Calculated properties

Formula, Symmetry, System, experiment, Theory, Work function [eV]
Ta₂TiC₃(1 0 0) surface, No. 12, 19.8 Å slab, -, DFT-PBEsol, 3.73
Ba₂AlAs, -, "film with its surfaces parallel to the (010) planes, about 8 Å thick, orientation given in the ordered crystal's axes, with gallium in place of the outermost aluminum", -, DFT-PBE, 2.92
TiTaSi₄(1 1 0) surface, No. 22, 6.2 Å slab, -, DFT (LDA), 4.47
D022 VNi3, I4/mmm, "(100) surface, 8.7 Å film", -, DFT-PBEsol, 4.81
CoFe, -, "film with its surfaces parallel to the (110) planes, t ≈ 12 Å, outermost Fe atoms replaced with Mn", -, DFT-r2SCAN, 4.66
L12 HfRh₃(1 1 1) surface, -, 9.1 Å slab, -, AM05, 4.34
fcc copper(1 1 1) surface, -, 4.2 Å slab, "work function 4.9 eV (fcc, (111) face, STM local work function spectroscopy)", DFT-PBE, 4.70
PdNiGeSi(1 0 0) surface, No. 31, 5.2 Å slab, -, DFT-PBEsol, 4.52
HfTeS2, P21/m, "sheet, 2 layers", -, vdW-DF-cx, 4.70
Rb₂Pd₃Se₄(0 1 0) surface, No. 70, 8.5 Å slab, -, revPBE, 4.05
TiPtSi2, Pmn21, "(100) surface, 6.0 Å film", -, DFT (LDA), 4.79
Li2AgPb, F-43m, "(110) surface, 9.4 Å film", -, DFT-PBEsol, 4.03